Simulation summary

formula	symmetry	system	theory	result	observed
AlB2-type magnesium diboride	-	-	PBEsol	volume 9 Å^3/atom	volume 9.68 Å³/atom (diffraction)
In3GaP4	P-43m	-3% biaxial strain in the (001) plane	PBE+D3	hole conductivity effective mass (directional harmonic mean) 0.164 mₑ	-